2H-SnS2 (P-3m1), Fe on Sn's site by r²SCAN+rVV10 with HSE06 band edges (remark: further charges may be stable) -> zero-phonon line energy E$_{ZPL}$ for capture of a hole by the defect with charge -1 1.43 eV, lattice reorganization energy λ (h⁺ capture, initial q = -1) 0.25 eV, mean phonon energy of the q → q + 1 hole-capture transition with q = -1 28 meV, lower bound on the Huang–Rhys factor S for hole capture in charge state -1 9.1, classical energy barrier for hole capture by multiphonon emission at charge -1 1.35 eV, PL peak position for radiative hole capture by the -1 charge state 1.17 eV
Mg5CdO6 (C2/m), (131) surface, ending in O over Mg5CdO4, from the bulk band edges by r2SCAN -> E$_{vac}$ − E$_{VBM}$ 4.92 eV
YRh$_{4}$Ga$_{2}$Al (R$\bar{3}$m), (10$\bar{1}$1) slab, outermost layer half a plane of Y, subsurface Rh by r2SCAN -> work function φ 3.18 eV
cobalt(II) selenide (CoSe) (P$\bar{3}$m1) by r²SCAN+rVV10 -> volume 20.7 Å³ per atom; vs lab value: CoSe (P63/mmc): volume = 15.12 Å³/atom (diffraction)
SrCu$_{2}$O$_{3}$ (Cmmm) by r2SCAN -> E$_{f}$ -1.54 eV/atom
AlSiP3 (Pnma), (010) surface, ending in half a plane of P over Al and, on the other side, ending in half a plane of P over SiP by r2SCAN -> averaged surface energy E$_{surf}$ 1.07 J m⁻², mean surface stress (f$_{xx}$ + f$_{yy}$)/2 (tension positive) 1.7 N/m
m-zirconium dioxide, calcium–magnesium defect pair (CaZr–MgZr) by r2SCAN (remark: the host may rearrange around Ca_Zr–Mg_Zr(-2)) -> metastable (2-/3-) charge transition level above the VBM 1.29 eV
monoclinic copper niobate, (011) slab, outermost layer O, subsurface O, Nb, O, NbO, 2 O, O and Nb by r2SCAN -> γ$_{surf}$ 1.00 J m⁻²
ordered Ga$_{0.75}$Al$_{0.25}$P (P$\bar{4}$3m), aluminum on the gallium site (AlGa), in the growth environment that most promotes this defect by r²SCAN with HSE06 band edges -> formation energy at the VBM for charge state 0 0.00 eV
ScNbCo$_{2}$Bi$_{2}$ (Pmn2$_{1}$), (100) slab, outermost layer ScNbCo$_{2}$Bi$_{2}$, subsurface ScNbCo$_{2}$Bi$_{2}$, from the bulk band edges by r2SCAN -> electron affinity χ 3.25 eV
NbO(AsO$_{4}$) (P4/n), niobium on the arsenic site (NbAs) by r²SCAN with HSE06 band edges -> number of unpaired electrons (q = +3) 1, number of unpaired electrons (q = +2) 0.00, number of unpaired electrons (q = 0) 0.00
CaFeOSe (Cmc2$_{1}$), (010) slab, outermost layer Ca, subsurface Se, from the bulk band edges by r2SCAN -> E$_{vac}$ − E$_{VBM}$ 3.41 eV
Ag$_{2}$F$_{5}$ (P$\bar{1}$), (1$\bar{1}$0) slab, outermost layer F, subsurface F and Ag$_{2}$F$_{2}$, from the bulk band edges by r2SCAN -> E$_{vac}$ − E$_{VBM}$ 8.14 eV
Ca$_{13}$Rh$_{2}$ (P$\bar{1}$), (132) slab, outermost layer 3 Ca (out of Ca$_{13}$Rh$_{2}$), subsurface Ca$_{10}$Rh$_{2}$ (out of Ca$_{13}$Rh$_{2}$) and Ca$_{13}$Rh$_{2}$ by r2SCAN -> γ$_{surf}$ 0.61 J m⁻²
GaAl3N4 (Pm), Mg on Ga's site by r²SCAN with HSE06 band edges (remark: further charges may be stable) -> number of unpaired electrons (q = 0) 1, number of unpaired electrons (q = -1) 0.00
La$_{0.25}$Fe$_{0.75}$Pd$_{3}$ (Pm$\bar{3}$m), random mixed crystal by r2SCAN -> energy of mixing 50.4 meV per atom, regular-solution interaction parameter 1.076 eV per shared site, total spin moment per atom 0.83 μ_B/atom, theoretical density 10.64 g cm⁻³, (V − V$_{Vegard}$)/V$_{Vegard}$ 0.6 %